* FeMgSiO4 in No. 62: r²SCAN+U V/N 10.7 Å^3/atom
* PdSr3Ge3 in No. 12: r²SCAN+rVV10 V/N 26.2 Å^3/atom
* Ag2HgGeTe2Se2 in C2: HSE06+D3 V/N 27.5 Å^3/atom
* Ir8FeNi7La16O48 in No. 2: r²SCAN+U V/N 12.4 Å^3/atom
* CALYO in No. 107: r²SCAN+rVV10 V/N 11.1 Å^3/atom
* ordered Zr0.875Ti0.125TaC2 in No. 2: r²SCAN V/N 11.8 Å^3/atom
* GaRh3Ho2 in No. 164: r²SCAN V/N 17.3 Å^3/atom
* Ba2PtGa in R3m: r²SCAN+rVV10 V/N 37.3 Å^3/atom
* V64GeSi31C32 in No. 187: r²SCAN V/N 11.2 Å^3/atom
* Mg2BaO3 in No. 36, no spin: r²SCAN V/N 15.0 Å^3/atom
* Cu2InO4 in C2/m: r²SCAN V/N 11.5 Å^3/atom
* AgNiLa in No. 63: r²SCAN V/N 21.2 Å^3/atom
* Rb2Sn2O3 in R-3m: r²SCAN+rVV10 V/N 22.7 Å^3/atom; vs observed: volume = 23.07 Å³/atom (diffraction)
* Ag3PSe4 in No. 31: r²SCAN+rVV10 V/N 23.8 Å^3/atom
* CrV3C in No. 12: OFR2 V/N 11.4 Å^3/atom
* Sr15Ge16IrO48 in No. 121: r²SCAN V/N 11.0 Å^3/atom
* Ag6Au7 in R-3m: r²SCAN+rVV10 V/N 18.2 Å^3/atom
* Pt3Nb2 in No. 71: r²SCAN+rVV10 V/N 15.9 Å^3/atom
* BaSrZnWO6 in F-43m: HSE06 V/N 13.0 Å^3/atom
* Zr48Si15Bi in No. 1: r²SCAN V/N 20.9 Å^3/atom
* TaZrN3 in No. 62: HSE06 V/N 10.6 Å^3/atom
* MgMoN2 in P63/mmc: r²SCAN V/N 9.6 Å^3/atom; vs observed: volume = 9.68 Å³/atom (298 K, diffraction)
* thiospinel Sc2MnS4: r²SCAN V/N 21.3 Å^3/atom; vs observed: volume = 21.30 Å³/atom (diffraction)
* Mg(NO3)2 in Pa-3: HSE06 V/N 12.2 Å^3/atom